Simulation summary

Calculations on Ta3Al5 in P4/mmm, No. 123 with SCAN yield an average DOS within approximately ±0.4 eV of the Fermi level of 0.401 states/eV per atom.
With GGA-PBE, we obtain for a neutral Cu vacancy (5-fold site) in LiCuO in C2/m (24-atom cell) an average outward relaxation of the first-neighbor shell around the defect of 0.777 Å and a max. displacement of host atoms of 1.237 Å.
With GGA-PBE, we obtain for a (110)-oriented film of V2CB (about 8 Å thick ({100} on the underlying cubic axes), with Ti for the outermost V) a mean nearest-neighbor separation of 2.094 Å, a vertical distance between the top and bottom atoms of 6.627 Å and a nearest-neighbor distance between a substituted site and the rest of the film of 2.084 Å.
With SCAN, we obtain for the (0001) surface of hexagonal Na3Sb in P63/mmc (9.5 Å film) an EA of 1.92 eV. In experiments on Na3Sb (hexagonal, P63/mmc), the electron affinity is 2.5 eV (n-type).
With GGA-PBE, we obtain for CsRbO6Cl2 in R3m, No. 160 an εs of 5.9.
Calculations on the (010) surface of CrMnAs2 in Pmc21 (12.2 Å film) with GGA-PBEsol yield a surface energy per unit area of 2.31 J/m2.
With rVV10, we obtain for a two-dimensional crystal of BN in P-6m2, No. 187 (2 layers) a theoretical Eg of 4.47 eV. In the lab, BN (P-6m2) shows an optical gap of 5.83 eV (film, 1 layer, UV-vis absorption).
With GGA-PBE, we obtain for the point defect N_O in stishovite (SiO2) in P4_2/mnm, No. 136 (1 in 16) (remark: doubtful: it includes the strain energy of another functional's geometry) an energy of substitution of 4.24 eV.
Calculations on rock-salt PbS(001) surface (11.9 Å film) with WC yield a theoretical Eg of 1.38 eV. As measured, bulk PbS (Fm-3m) has a band gap of 0.41 eV (direct).
With HSE, we obtain for the (11-20) surface of Hg4ZnTe5 in R3m (6.8 Å film) an ionisation energy of 5.43 eV.
With GGA-PBEsol, we obtain for LiMg2Pt(110) surface in Fm-3m, No. 225 (6.8 Å film) a mean nearest-neighbor separation of 2.689 Å, a film thickness (nucleus to nucleus) of 4.698 Å and a shortest interatomic contact of 2.622 Å.
Calculations on LaNiSi in I4_1md, No. 109 with RPBE yield an average DOS within approximately ±0.2 eV of the Fermi level of 0.765 states/eV per atom.
With GGA-PBE, we obtain for the (100) surface of Hg5Se2Te3 in Imm2 (9.2 Å film) a mean nearest-neighbor separation of 2.702 Å, a film thickness (nucleus to nucleus) of 7.709 Å and a shortest interatomic contact of 2.639 Å.
With PET-OMat-S+D3(BJ) (machine-learned potential), we obtain for Na8CdSb3 in P-6 (far pair) a pair association energy (negative favors association) of 0.097 eV.
Calculations on grattarolaite (Fe3PO7) with LDA (remark: not the ground state) yield a maximum site-projected spin moment of 4.159 Bohr magnetons. When it is measured, the ordered moment is 4.3 μB (rhombohedral, non-centrosymmetric, powder, for Fe).
Calculations on AuAg in R-3m, No. 166 with PET-OMat-S (machine-learned potential) yield a heat of formation of -0.03 eV/atom. When Ag0.5Au0.5 (alloy, Fm-3m) is measured, the formation enthalpy is -0.95 kcal/mol, or -0.0412 eV/atom (solid solution).
With r²SCAN, we obtain for TiO2 in P6_222, No. 180 (remark: doubtful: it includes the strain energy of another functional's geometry) a heat of formation of -3.19 eV/atom. Measurements on TiO2 (phase not stated) find a formation enthalpy of -944.7 kJ/mol (298 K).
With GGA-PBEsol, we obtain for ZrTiSi4(001) surface in P2/c, No. 13 (8.5 Å film) a work function φ of 4.06 eV.
With GGA-PBEsol, we obtain for BiPd(11-20) surface in P6_3/mmc, No. 194 (8.5 Å film) a mean nearest-neighbor separation of 2.754 Å, a film thickness (nucleus to nucleus) of 6.397 Å and a shortest interatomic contact of 2.723 Å.
With RPBE, we obtain for CsKH2F4 in I422 a heat of formation of -2.35 eV/atom.
Calculations on the point defect Ge_P in AlPS4 in I-4, No. 82 (12.5% Ge) with r2SCAN0 yield a theoretical max. energy gap near EF of 3.335 eV, a net μ_spin per cell of 1 Bohr magnetons and a maximum site-projected spin moment of 0.117 Bohr magnetons.
With GGA-PBEsol, we obtain for the point defect Si_Ge^{0} (site 1 of 5) in SiGe in P1, No. 1 (30-atom cell, Si-rich) a defect formation enthalpy ΔHf of 0.02 eV.
With LAK, we obtain for the point defect Hf_Ti (site 3 of 5) in Ti5RuAl10 in P4mm, No. 99 (20% Hf) an average DOS within approximately ±0.4 eV of the Fermi level of 0.453 states/eV per atom.
With r²SCAN, we obtain for CsCl-type IrGa(110) surface (4.3 Å film) (remark: doubtful: it includes the strain energy of another functional's geometry) a surface energy per unit area of 1.77 J/m2.